Simulation summary

| formula | space group | system | experiment | functional | remark | result |
|---|---|---|---|---|---|---|
| Si2As2O | I4/mmm | - | - | r2SCAN meta-GGA | - | density of states within about 0.2 eV of the Fermi level 0.211 states/eV per atom |
| Ti4CN3 | Cmmm | - | - | DFT (PBE) | - | density of states within about 0.2 eV of the Fermi level 0.378 states/eV per atom |
| NbH | I4/mmm | +0.75% biaxial strain in the (001) plane | - | rSCAN | - | density of states within about 0.2 eV of the Fermi level 0.385 states/eV per atom; mean Fermi velocity 5.912 10⁵ m/s |
| GaAlBi2 | P3m1 | - | - | DFT (PBE) | - | density of states within about 0.2 eV of the Fermi level 0.038 states/eV per atom |
| Ti2W3 | Fmmm | -2.25% biaxial strain in the (010) plane | - | r2SCAN meta-GGA | - | density of states within about 0.2 eV of the Fermi level 1.022 states/eV per atom; energy relative to the unstrained cell 18.26 meV/atom; mean in-plane stress, positive in tension -8.210 GPa |
| CoNi3 | R-3m | -1.5% biaxial strain in the (0001) plane | unstrained CoNi3 (alloy, Fm-3m): ordered moment = 1.9 μB (for Co, neutron diffuse scattering) | r2SCAN meta-GGA | - | density of states within about 0.2 eV of the Fermi level 0.998 states/eV per atom; mean Fermi velocity 3.629 10⁵ m/s; spin polarisation near the Fermi level -72.86 %; largest spin moment on one atom 1.877 μB |
| PtPdSi4 | R-3m | +1.5% shear strain between [1-100] and [0001] | - | RPBE | - | density of states within about 0.2 eV of the Fermi level 0.452 states/eV per atom |
| InLiO | P4/mmm | - | - | DFT (PBE) | doubtful | density of states within about 0.2 eV of the Fermi level 0.160 states/eV per atom |